TaTiW$_{2}$ (space group P4/mmm, tetragonal) by PBEsol → volume 16.1 Å³ per atom
Lu3As2Se (space group P-3m1) by MS-B86bl (remark: doubtful: the cell isn't fully relaxed) → volume 22.6 Å³ per atom
Ba2PdS (space group Fd-3m) by HSE06 → volume 34.1 Å³ per atom
Ni$_{2}$CuAuSe$_{8}$ (space group C2/m, monoclinic) by rev-vdW-DF2 → volume 19.6 Å³ per atom
CsRb$_{2}$BiO$_{4}$ (space group I-42m, tetragonal) by HSE06 → volume 25.4 Å³ per atom
Co$_{3}$AgCu$_{4}$ (space group P2/m, monoclinic) by PBEsol → volume 11.7 Å³ per atom
Pt$_{6}$AlIn (space group P4/mmm, tetragonal), P4/mmm-ordered, unlike-pair fraction 67% by PBEsol → volume 15.2 Å³ per atom
Nb6FeRu (space group Pm-3) by WC → volume 16.3 Å³ per atom
Sr$_{2}$AuAsO$_{6}$ (space group C2/m, monoclinic) by PBEsol → volume 13.2 Å³ per atom
Sr6Pt2Au (space group P-31m), -2.4% biaxial strain in the (0001) plane by MS-PBEl → volume 39.1 Å³ per atom
Mg$_{3}$GaSn$_{4}$ (space group Pmmm, orthorhombic) by r²SCAN → volume 23.2 Å³ per atom
Ti2Cu3 (space group P4/nmm), +1.2% biaxial strain in the (001) plane by r2SCAN+D3(BJ) → volume 13.4 Å³ per atom [experiment: unstrained Ti2Cu3 (P4/nmm): volume 13.67 Å³/atom (diffraction)]
Cs$_{3}$RbSe$_{2}$ (space group P-4m2, tetragonal) by r²SCAN → volume 48.6 Å³ per atom
A15 V$_{3}$Ir (space group Pm-3n, cubic), biaxial ε$_{∥}$ = -2.4%, (110) plane by MACE-MPA-0 (machine-learned potential) → volume 13.1 Å³ per atom [experiment: unstrained V3Ir (Pm-3n): volume 13.70 Å³/atom (diffraction)]
YTaN$_{2}$O (space group Fmmm, orthorhombic) by PBEsol → volume 12.1 Å³ per atom
Ba$_{2}$Ru$_{2}$O$_{7}$ (space group Fd-3m, cubic) by r²SCAN → volume 13.8 Å³ per atom